Calculated properties

With hybrid DFT (HSE06), we obtain for Sn3SSe2 (P-3m1) (at 1.5 GPa) a theoretical electronic band gap of 0.34 eV.

Calculations on SnSi2O6 (C2) (+3% uniaxial strain along [100], other dimensions held) with hybrid DFT (HSE06) yield a theoretical electronic band gap of 5.18 eV.

With DFT (r2SCAN), we obtain for diamond (carbon) (+3% biaxial strain in the (110) plane) a theoretical electronic band gap of 4.01 eV. Experiment gives unstrained C (diamond, Fd-3m) a band gap of 5.48 eV (298 K).

With HSE06@PBE, we obtain for lithium metatantalate (No. 127) a theoretical electronic band gap of 4.23 eV. In the lab, LiTaO3 (R3c) shows a band gap of 4.8 eV (powder, UV-vis diffuse reflectance).

Calculations on Na₂AgI₃ (No. 164) (+1.6% biaxial strain in the (0001) plane, other dimensions held) with HSE06@PBE yield a theoretical electronic band gap of 3.51 eV.

Calculations on rhombohedral BaTiO3 (R3m) with DFT (PBEsol) yield a theoretical electronic band gap of 2.33 eV. Experimentally, BaTiO3 (P4mm) has a band gap of 3.15 eV.

Calculations on alpha-PbO2-type stannic oxide with HSEsol yield a theoretical electronic band gap of 2.87 eV. Measurements on SnO2 (Pbcn) find a band gap of 3.74 eV (film, optical transmission).

Calculations on Hf3NiSi4 (Pm) with DFT (r2SCAN) yield a theoretical electronic band gap of 0.00 eV.

Calculations on Na₂SiBrI₅ (No. 107) with DFT (LDA) yield a theoretical electronic band gap of 0.00 eV.

Calculations on IrMoO₅ (No. 51) with optB88-vdW yield a theoretical electronic band gap of 0.00 eV.

Calculations on caesium lead iodide (No. 140) (+3.6% uniaxial strain along [100]) with HSE06@PBE yield a theoretical electronic band gap of 1.87 eV.

Calculations on Zn2HfSnO6 (R3) with HSE06@PBE yield a theoretical electronic band gap of 4.27 eV.